DFT results

formula & symmetry & system & expt. & functional & remark & result \\
\hline
tetragonal BeInAlSe$_{4}$ (beryllium indium aluminum selenide) & I$\bar{4}$ & - & - & DFT (PBEsol) & - & calculated widest gap in the density of states around E$_{F}$ 1.534 eV; calculated occupied-unoccupied gap 1.534 eV \\
monoclinic USeO$_{5}$ & P2$_{1}$/m & P dopant on an O site (site 1 of 3), substituted fraction x = 1/20 & - & mBEEF & - & calculated widest gap in the density of states around E$_{F}$ 0.860 eV; calculated occupied-unoccupied gap 0.860 eV \\
Cd7BiSe8 & Cm & close pair & - & r2SCAN meta-GGA & - & calculated widest gap in the density of states around E$_{F}$ 1.101 eV; calculated occupied-unoccupied gap 0.000 eV \\
triclinic MgPb$_{3}$Sn$_{2}$Te$_{6}$ (magnesium lead tin telluride) & P$\bar{1}$ & Sb dopant on a Te site (next to 3 Pb and 3 Sn), substituted fraction x = 1/18 & - & HSE06 hybrid DFT & - & calculated widest gap in the density of states around E$_{F}$ 0.741 eV; calculated occupied-unoccupied gap 0.000 eV \\
orthorhombic ZrO$_{2}$ (zirconium oxide) & Pca2$_{1}$ & Re dopant on a Zr site, substituted fraction x = 1/8 & undoped ZrO2 (phase not stated): band gap = 5.8 eV & r²SCAN+rVV10 & - & calculated widest gap in the density of states around E$_{F}$ 1.700 eV; calculated occupied-unoccupied gap 1.700 eV \\
orthorhombic BaScCuSe$_{3}$ (barium scandium copper selenide) & Cmcm & I dopant on a Se site (4-fold site), substituted fraction x = 1/18 & - & rev-vdW-DF2 & - & calculated widest gap in the density of states around E$_{F}$ 0.682 eV; calculated occupied-unoccupied gap 0.000 eV \\
rhombohedral Na$_{2}$AgTlF$_{6}$ (sodium silver thallium fluoride) & R3 & Sn dopant on a Tl site, substituted fraction x = 1/4 & - & r2SCAN meta-GGA & - & calculated widest gap in the density of states around E$_{F}$ 1.083 eV; calculated occupied-unoccupied gap 0.000 eV \\
BaSi4O9 & P-6c2 & Ge substituting for O (2-fold site), 1 in 18 & - & HSE06 hybrid DFT & - & calculated widest gap in the density of states around E$_{F}$ 2.633 eV; calculated occupied-unoccupied gap 2.633 eV \\
tetragonal Mg$_{2}$CdHgTe$_{4}$ (magnesium cadmium mercury telluride) & I$\bar{4}$ & neutral Mg-site vacancy (site 2 of 2), cell size N$_{atoms}$ = 32 & - & r²SCAN+rVV10 & - & calculated widest gap in the density of states around E$_{F}$ 1.497 eV; calculated occupied-unoccupied gap 0.000 eV \\
monoclinic Ga$_{2}$Al$_{2}$P$_{3}$As & Pm & - & - & HISS & - & calculated widest gap in the density of states around E$_{F}$ 2.364 eV; calculated occupied-unoccupied gap 2.364 eV \\
orthorhombic HfV$_{2}$MoO$_{10}$ (hafnium vanadium molybdenum oxide) & Pmn2$_{1}$ & - & - & PBEsol+SOC & - & calculated widest gap in the density of states around E$_{F}$ 2.035 eV; calculated occupied-unoccupied gap 2.035 eV \\
trigonal HgZn$_{2}$S$_{2}$Te & P3m1 & Se dopant on a S site (site 2 of 4), x_Se = 6.25% & - & HSE06 hybrid DFT & doubtful: the cells may differ in a second way, such as a distortion that only some of them made, so their differences needn't come from the stated change & calculated widest gap in the density of states around E$_{F}$ 0.298 eV; calculated occupied-unoccupied gap 0.298 eV \\
rhombohedral Mg$_{3}$Zn$_{4}$Se$_{7}$ (magnesium zinc selenide) & R3m & Al dopant on a Zn site (site 3 of 4), x_Al = 8.33% & - & PBEsol+D3 & doubtful & calculated widest gap in the density of states around E$_{F}$ 1.395 eV \\
TeAsCl & - & O substituting for Cl in a sheet, 1 in 12 & - & HSE12s & - & calculated widest gap in the density of states around E$_{F}$ 2.040 eV; maximum atom-resolved spin moment 0.227 μ_B \\
HfSn4S9Se & - & neutral Se-on-S antisite (site 3 of 9) in a sheet, 30-atom cell & - & N12-SX & - & calculated widest gap in the density of states around E$_{F}$ 1.464 eV; calculated occupied-unoccupied gap 1.464 eV \\
orthorhombic Sc$_{4}$In$_{3}$N$_{7}$ (scandium indium nitride) & Imm2 & Pb dopant on an In site (site 3 of 3), substituted fraction x = 1/6 & - & HSE06 hybrid DFT & - & calculated widest gap in the density of states around E$_{F}$ 1.121 eV; calculated occupied-unoccupied gap 0.000 eV \\
monoclinic Zn$_{2}$Si$_{2}$P$_{3}$As & C2 & Sn dopant on an As site, substituted fraction x = 1/4 & - & DFT (PBEsol) & - & calculated widest gap in the density of states around E$_{F}$ 0.493 eV; calculated occupied-unoccupied gap 0.000 eV \\
rhombohedral BiAlO$_{3}$ & - & - & - & HISS & - & calculated widest gap in the density of states around E$_{F}$ 4.808 eV; calculated occupied-unoccupied gap 4.808 eV \\
rhombohedral BaGe$_{7}$P$_{12}$ & R$\bar{3}$ & As dopant on a P site (site 1 of 2), substituted fraction x = 1/24 & undoped BaGe7P12 (R-3): band gap = 1.6 eV (powder, diffuse reflectance) & RS-DDH & - & calculated widest gap in the density of states around E$_{F}$ 1.518 eV; calculated occupied-unoccupied gap 1.518 eV \\
CaTi2O4-type MgAl$_{2}$O$_{4}$ & - & Nb dopant on a Mg site, substituted fraction x = 1/10 & - & CAM-B3LYP & doubtful & calculated widest gap in the density of states around E$_{F}$ 4.976 eV \\
tetragonal MgBeSi$_{2}$P$_{4}$ & I$\bar{4}$ & - & - & HSE06 hybrid DFT & - & calculated widest gap in the density of states around E$_{F}$ 2.007 eV; calculated occupied-unoccupied gap 2.007 eV \\
triclinic Cu$_{2}$ZrSSeTe & P$\bar{1}$ & - & - & HSE06 hybrid DFT & - & calculated widest gap in the density of states around E$_{F}$ 0.808 eV; calculated occupied-unoccupied gap 0.808 eV \\
orthorhombic ordered ZnS$_{0.75}$Te$_{0.25}$ & Amm2 & neutral S-site vacancy (site 1 of 2), cell size N$_{atoms}$ = 32 & - & r²SCAN+D3(BJ)-ATM+SOC & - & calculated widest gap in the density of states around E$_{F}$ 1.247 eV; calculated occupied-unoccupied gap 1.247 eV \\
trigonal La$_{5}$YO$_{9}$ (lanthanum yttrium oxide) & P31m & - & - & HSE06 hybrid DFT & - & calculated widest gap in the density of states around E$_{F}$ 5.282 eV; calculated occupied-unoccupied gap 5.282 eV \\
Si & P21/m & C substituting for Si (site 6 of 9), 1 in 36 & undoped Si (Fd-3m): band gap = 1.1 eV (bulk) & AM05 & - & calculated widest gap in the density of states around E$_{F}$ 0.377 eV; calculated occupied-unoccupied gap 0.377 eV \\
PbSn2S3 & P-1 & neutral Sn-on-Pb antisite, 36-atom cell & - & DD-r²SCANH & - & calculated widest gap in the density of states around E$_{F}$ 1.634 eV; calculated occupied-unoccupied gap 1.634 eV \\
orthorhombic CdZnSeTe & I2$_{1}$2$_{1}$2$_{1}$ & neutral Te-site vacancy (site 2 of 2), cell size N$_{atoms}$ = 32 & - & DD-r²SCANH & - & calculated widest gap in the density of states around E$_{F}$ 1.880 eV; calculated occupied-unoccupied gap 1.880 eV \\
chalcopyrite MgSiAs$_{2}$ & - & Pt dopant on a Si site, substituted fraction x = 1/16 & undoped MgSiAs2 (I-42d): optical gap = 1.83 eV (at an unstated temperature) & DD-RSH-CAM & doubtful & calculated widest gap in the density of states around E$_{F}$ 0.722 eV; calculated occupied-unoccupied gap 0.722 eV \\
monoclinic Ga$_{2}$B$_{3}$N$_{5}$ & Cm & Al dopant on a Ga site (site 1 of 2), substituted fraction x = 1/6 & - & evGW0@PBEsol & - & calculated widest gap in the density of states around E$_{F}$ 4.180 eV; calculated occupied-unoccupied gap 4.180 eV \\
tetragonal Hg$_{2}$SiS$_{4}$ & I$\bar{4}$ & neutral antisite S on the Hg sublattice (site 2 of 2), cell size N$_{atoms}$ = 35 & - & DFT (PBEsol) & - & calculated widest gap in the density of states around E$_{F}$ 0.961 eV; calculated occupied-unoccupied gap 0.961 eV \\
rhombohedral BiSbSe$_{2}$Te & R3m & - & BiSbSe2Te (tetradymite solid solution, R-3m): band gap = 0.3 eV (77 K, scanning tunneling spectroscopy) & HSEsol & - & calculated widest gap in the density of states around E$_{F}$ 0.881 eV; calculated occupied-unoccupied gap 0.881 eV \\
rhombohedral La$_{6}$MoO$_{12}$ (lanthanum molybdenum oxide) & R$\bar{3}$ & - & - & r2SCAN meta-GGA & - & calculated widest gap in the density of states around E$_{F}$ 2.779 eV; calculated occupied-unoccupied gap 2.779 eV \\